formula  space group  system  method  remark  result  measured
Ge3Si2C  P3m1  neutral Ge vacancy (next to 3 Ge and 1 Si), 24-atom cell  PBE  doubtful  electronic density of states near the Fermi level (within about 0.4 eV) 0.249 states/eV per atom  -
Mo<sub>6</sub>PtAl  No. 200  Ag<sub>Pt</sub> center, 1 in 4  PBEsol  -  ΔE<sub>sub</sub> 2.16 eV  -
Si<sub>4</sub>GeC<sub>3</sub>  No. 215  N<sub>C</sub> center, 16.7% N  PBE  -  electronic density of states near the Fermi level (within about 0.4 eV) 0.077 states/eV per atom  -
BiSbSeTe<sub>2</sub>  No. 12  2D form, 2 layers  PBE+rVV10L  -  calculated electronic band gap 0.42 eV  -
ordered Hg<sub>0.5</sub>Zn<sub>0.5</sub>Te(11-20) surface  No. 156  6.8 Å film  PBEsol  -  electron affinity (EA) 3.95 eV  -
ScTaGa<sub>2</sub>Si<sub>2</sub>  No. 5  -  PET-OMAD-S (machine-learned potential)  -  frequency of the lowest Γ-point optical mode (negative values denote imaginary frequencies) 98.07 cm-1  -
bcc Li  -  -  PBE  -  average volume per atom 20.3 Å3/atom  volume 21.61 Å³/atom (293 K, diffraction)
TaMo<sub>3</sub>Se<sub>8</sub>  -  2D form  r2SCAN+rVV10  -  electron work function 5.50 eV  -
Bi4Sb2Se9  -  sheet  PBE  doubtful: it includes the strain energy of another functional's geometry  E<sub>form</sub> -0.34 eV/atom  -
ordered Ge<sub>0.5</sub>Si<sub>2.5</sub>N<sub>4</sub>  No. 6  S<sub>N</sub> center (site 5 of 8), 1 in 16  PBEsol  -  ΔE<sub>sub</sub> 4.84 eV  -
CoAl<sub>7</sub>(010) surface  No. 12  4.3 Å film  PBEsol  -  γ<sub>surf</sub> 1.35 J/m2  -
CoAgAl<sub>2</sub>(110) surface  No. 123  4.1 Å film  PBE  doubtful  spin polarization near the Fermi level -9.29 %  -
ordered Si<sub>0.5</sub>Ge<sub>0.5</sub>(010) surface  No. 8  7.9 Å film, hydrogen-capped  PET-MAD-S 1.6 (machine-learned potential)  -  surface energy γ relative to the bulk crystal and gas-phase H<sub>2</sub> 0.333 J/m2  -
Pb<sub>3</sub>STe<sub>2</sub>  No. 139  -  LDA  doubtful: the gap is so narrow that the bands may be inverted  electron effective mass m* 0.15 m_0  -
HfN  No. 71  -  AM05  -  electronic density of states near the Fermi level (within about 0.4 eV) 0.295 states/eV per atom  -
TiMoSe4  Pmma  sheet, 2 layers  PBE+D3(BJ)  -  nearest-neighbor distance averaged over all atoms 2.531 Å; vertical height h between the lowest and highest atoms 9.626 Å; average interlayer distance d 6.277 Å  -
zinc-blende FeN(110) surface  -  4.4 Å film  RPBE  doubtful  electronic density of states near the Fermi level (within about 0.2 eV) 0.788 states/eV per atom  -
YScInN3  I4mm  -  PBEsol  -  Debye temperature from elastic wave velocities 588.1 K  -
Al<sub>2</sub>O<sub>3</sub>  -  (100) slab, about 12 Å thick  HSE06@PBE  -  calculated minimum direct band gap 6.361 eV  -
InP  -  (110) slab, about 8 Å thick, with As for the outermost P  PBEsol  -  ionization potential 4.93 eV  -
Nb  No. 139  V<sub>Nb</sub><sup>0</sup> center, under +1.5% of biaxial strain in the (001) plane, 32-atom cell, from the pure elements  PET-OMat-S (machine-learned potential)  -  defect formation enthalpy ΔH<sub>f</sub> 2.64 eV  Nb (Im-3m): vacancy formation energy 2.6 eV (monovacancy formation enthalpy, positron annihilation)
AlGa3H12  R-3m  -  PBEsol  -  mass density 2.143 g/cm³; nearest-neighbor distance averaged over all atoms 1.735 Å; lattice constant a 6.481 Å; c 15.87 Å; mean nearest-neighbour (NN) distance of aluminum for a coordination number of 6 1.740 Å; mean nearest-neighbour (NN) distance of gallium for a coordination number of 6 1.734 Å  -
4H-SiC  P63mc  P substituting for Si (site 2 of 2), 1 in 16  mBJ  -  calculated width of the largest electronic gap close to E<sub>F</sub> 2.768 eV; calculated ε(lowest unoccupied) − ε(highest occupied) 0.000 eV  undoped SiC (4H, P63mc): band gap 3.1 eV (298 K)
Ta<sub>2</sub>WMoN<sub>4</sub>  No. 187  -  LDA  -  electronic density of states near the Fermi level (within about 0.4 eV) 0.317 states/eV per atom  -
CoFe(100) surface  No. 65  4.2 Å film  PBEsol  -  γ<sub>surf</sub> 2.96 J/m2  -
ordered Zn<sub>0.75</sub>Cd<sub>0.25</sub>O  No. 221  -  MACE-MPA-0 (machine-learned potential)  -  G<sub>VRH</sub> 52.69 GPa; Hill-averaged Young's modulus 141.9 GPa; maximum zone-centre phonon frequency ω<sub>max</sub> of the modelled cell 507.5 cm-1; Voigt-Reuss-Hill Poisson ratio ν<sub>VRH</sub> 0.347; longitudinal wave velocity of the polycrystalline aggregate 5.700 km s⁻¹; isotropic aggregate V<sub>S</sub> 2.760 km s⁻¹  -
Al<sub>4</sub>PAsSb<sub>2</sub>(010) surface  No. 8  6.2 Å film  MACE-MPA-0 (machine-learned potential)  -  γ<sub>surf</sub> 0.52 J/m2  -
O3-NaScO<sub>2</sub>  -  V<sub>Sc</sub><sup>0</sup> center, 28-atom cell  rev-vdW-DF2  -  calculated width of the largest electronic gap close to E<sub>F</sub> 4.266 eV; calculated ε(lowest unoccupied) − ε(highest occupied) 0.000 eV  -
ordered In<sub>0.5</sub>Ga<sub>0.5</sub>As  No. 156  V<sub>As</sub><sup>0</sup> center (next to 4 In), 32-atom cell, from the pure elements  PBEsol  doubtful: it includes the strain energy of another functional's geometry  defect formation enthalpy ΔH<sub>f</sub> 2.26 eV  -
TiTaAl<sub>4</sub>  No. 38  -  LDA  -  electronic density of states near the Fermi level (within about 0.2 eV) 0.409 states/eV per atom  -
CuAu-type NaBi(110) surface  -  7.2 Å film  r2SCAN  doubtful: it includes the strain energy of another functional's geometry  γ<sub>surf</sub> 0.41 J/m2  -
VTaC<sub>2</sub>  No. 166  Nb<sub>Ta</sub> center, 1 in 7  r2SCAN  -  electronic density of states near the Fermi level (within about 0.4 eV) 0.420 states/eV per atom  -